DFT results

GaBiS (space group R-3m)
functional: SevenNet-0 (machine-learned potential)
remark: doubtful: it includes the strain energy of another functional's geometry
E_f: -0.3 eV per atom

Fr2PdF5 (francium palladium fluoride) (space group No. 123), under biaxial strain of +1% in the (001) plane
functional: r2SCAN meta-GGA
mean density of states in a window of roughly ±0.2 eV centred on EF: 0.072 states/eV per atom
strain energy: 0.039 meV/atom
mean in-plane stress (negative in compression): 0.358 GPa

Zr2V4TaMoGe4 (space group No. 107)
functional: r2SCAN meta-GGA
remark: without LO-TO splitting
highest optical phonon frequency at Γ: 324 cm^-1

Ca2Ir3As4 (space group P4mm)
functional: HSE06 hybrid DFT
calculated band gap: 0.0 eV

Hf2OBr5 (space group No. 139)
functional: WC
mean density of states in a window of roughly ±0.2 eV centred on EF: 0.312 states/eV per atom

intermetallic WCrPt2 (space group No. 65)
functional: r2SCAN meta-GGA
remark: not the ground state
E_f: -0.2 eV per atom

intermetallic Ta3Cu5 (space group No. 65)
functional: DFT (PBEsol)
volume: 14 Å³/atom

intermetallic Ba4In (space group No. 87)
functional: PET-OMAD-S (machine-learned potential)
lowest ω_opt(Γ) (< 0 if imaginary): 49.10 cm^-1

intermetallic Ti4CoNi3 (space group No. 2), P-1-type order, 50% pairs of dissimilar atoms
functional: r2SCAN meta-GGA
mass per unit volume: 6.633 g/cc
average nearest-neighbor distance: 2.493 Å
lattice parameter along the a axis: 5.714 Å
cell length b: 6.229 Å
c-axis lattice parameter: 6.230 Å

PbSiGe6 (space group No. 82), under biaxial strain of -1.5% in the (110) plane
functional: r2SCAN meta-GGA
perpendicular strain ε⊥ along the (110) normal: 0.739 %

Cu3VSSe3 (space group No. 160)
functional: r2SCAN meta-GGA
volume: 21 Å³/atom

CdZn4S2Se3 (space group No. 119)
functional: r²SCAN-L
volume: 23 Å³/atom

U3O8 (space group P-62m), started as Amm2
functional: PBEsol+SOC
remark: doubtful: differences from other cells or methods may come from unequal k-meshes, smearings or other settings
magnetic moment per atom: 0.1 μB/atom

MgCu2F8 (magnesium copper fluoride) (space group No. 97)
functional: DFT-LDA
volume: 11 Å³/atom

MnVSe3 (manganese vanadium selenide) (space group No. 11), under biaxial strain of +1.5% in the (001) plane
functional: HSE12s
magnetic moment per atom: 0.0 μB/atom

Ga2Sb4N3P3 (space group No. 156)
functional: vdW-DF
E_f: 0.3 eV per atom

intermetallic Pt7Al (space group No. 225)
functional: PET-OMAD-S (machine-learned potential)
lowest ω_opt(Γ) (< 0 if imaginary): 61.73 cm^-1

Ti3Co2Cu2 (space group I4/mmm)
functional: DFT (PBEsol)
lattice parameter along the a axis: 2.980 Å
c-axis lattice parameter: 20.29 Å
mass per unit volume: 7.164 g/cc
average nearest-neighbor distance: 2.525 Å
shortest Co nearest-neighbour distance: 2.499 Å
longest Co–neighbour distance in the first coordination sphere: 2.980 Å

SrSnO3 (strontium tin oxide) (space group No. 74), +3.6% uniaxial deformation along [010], cell otherwise fixed
functional: MACE-MPA-0 (machine-learned potential)
strain energy: 11.91 meV/atom
uniaxial stress σ (positive in tension): 7.275 GPa

Al5P3As2 (space group C2)
functional: TASK
directionally averaged hole effective mass (harmonic mean): 0.362 m_e

SeS (space group P1), at 1.5 GPa
functional: HSE06+D3
calculated lowest direct bandgap: 2.728 eV

C7H16F3NO3S (space group No. 2), under an applied pressure of 2 GPa
functional: HSE06+D3
lattice parameter along the a axis: 7.384 Å
cell length b: 8.208 Å
c-axis lattice parameter: 8.497 Å
mass per unit volume: 1.622 g/cc
average nearest-neighbor distance: 1.159 Å
shortest S nearest-neighbour distance: 1.427 Å
measured: C7H16F3NO3S (P-1): a = 7.907, b = 8.817, c = 8.921 Å (single crystal, 173 K, single-crystal X-ray diffraction, on the paper's own axes)

La2MnPt3As4 (space group P-4m2), spins ferromagnetic
functional: LAK
remark: doubtful: it includes the strain energy of another functional's geometry
E_f: -1.0 eV per atom

C12H8O4S4 (space group No. 20), under biaxial strain of -1.2% in the (001) plane
functional: r²SCAN+D3(BJ)-ATM
electron effective mass: 1.72 m_e

Ga (space group No. 205)
functional: WC
volume: 18 Å³/atom
measured: Ga (Cmcm): volume 18.63 Å³/atom (220 K, diffraction)

RhBiSe (rhodium bismuth selenide) (space group No. 198), under an applied pressure of 6 GPa
functional: r2SCAN meta-GGA
volume: 20 Å³/atom

Mg2GaAl3O8 (magnesium gallium aluminum oxide) (space group No. 160)
functional: SevenNet-l3i5 (machine-learned potential)
E_f: -2.8 eV per atom

Ta2IrAl5 (space group C2/m), +1.2% uniaxial strain along [010]
functional: r2SCAN meta-GGA
mean density of states in a window of roughly ±0.2 eV centred on EF: 0.491 states/eV per atom
strain energy: 1.575 meV/atom
uniaxial stress σ (positive in tension): 2.628 GPa

Ni7Ga (space group I4/mmm), on the lattice of Fe7Ga
functional: HSEsol
mean density of states in a window of roughly ±0.2 eV centred on EF: 0.316 states/eV per atom
DOS spin polarization near EF: -22.57 %
largest local magnetic moment (spin contribution): 0.949 μ_B

intermetallic SrPdSn3 (space group No. 107)
functional: r²SCAN+rVV10+SOC
E_f: -0.6 eV per atom

In3GaSe3S (space group No. 8), under biaxial strain of -2% in the (100) plane
functional: r²SCAN+D3(BJ)
volume: 27 Å³/atom

CaMn2Sb2 (calcium manganese antimonide) (space group No. 164), under biaxial strain of +2% in the (0001) plane
functional: LDA (VWN)
remark: not the ground state
calculated band gap: 0.0 eV